First-principles data

Within PET-OMat-S (machine-learned potential), L10 CoPd is found to have a V/N of 13 A^3/atom.

Within PBE+D3(BJ), W2S3Se (space group P3m1) (at 4.5 GPa) is found to have a volumetric change of -6.161 %.

An atomically thin sheet of titanium(III) oxychloride (TiOCl) (at the lattice parameters of VOCl) was studied in optB86b-vdW, where its E$_{vac}$ − E$_{F}$ equals 5.3 eV.

LaAlO3 (space group Imma) was studied in r2SCAN (remark: doubtful), where its reciprocal of the direction-averaged inverse hole effective mass equals 1.581 m₀.

In the lab, LiNbO3 (R3c) shows an optical gap of 3.85 eV (optical absorption). Within PBE, LN (LiNbO$_{3}$) (space group P4/mbm, No. 127) is found to have a computed band-gap energy of 1.8 eV.

Within r2SCAN, C$_{3}$GeO$_{8}$ (space group C2, No. 5) (uniaxial strain ∥ [100]: +3%, transverse dimensions constant) is found to have a reciprocal of the direction-averaged inverse hole effective mass of 2.062 m₀, an energy relative to the unstrained structure of 3.444 meV atom⁻¹ and a stress along the uniaxial loading direction (positive for tension) of 4.830 GPa.

Within MACE-MPA-0 (machine-learned potential), Y2CoMnO6 (space group P-6m2) is found to have a V/N of 13 A^3/atom.

MoTi (space group C2/m, No. 12) (+2.25% [001] uniaxial strain) was studied in PET-OMat-S (machine-learned potential), where its energy relative to the unstrained structure equals 3.005 meV atom⁻¹ and its stress along the uniaxial loading direction (positive for tension) equals 2.669 GPa.

Experimentally, unstrained LaGaO3 (Pnma) has a band gap of 4.4 eV. Within LDA, rhombohedral lanthanum gallate (+0.75% [0001] uniaxial strain) is found to have a computed band-gap energy of 3.2 eV.

GeO$_{8}$Si$_{2}$Sn (space group P1, No. 1) was studied in r2SCAN, where its V/N equals 17 A^3/atom.

When Te (P3121) is measured, the highest zone-centre phonon is 140 cm⁻¹ (trigonal, 300 K, Raman scattering). trigonal Te (space group P3121) was studied in PET-MAD-S 1.6+D3(BJ) (machine-learned potential) (remark: without LO-TO splitting), where its ω$_{max}$(Γ) equals 135 cm^-1.

Within PET-OMat-S (machine-learned potential), fluorite-type nickel disilicide (uniaxial strain ∥ [001]: +3.6%, transverse dimensions constant) is found to have a lowest optical phonon frequency at Γ (imaginary shown as negative) of 251.2 cm^-1.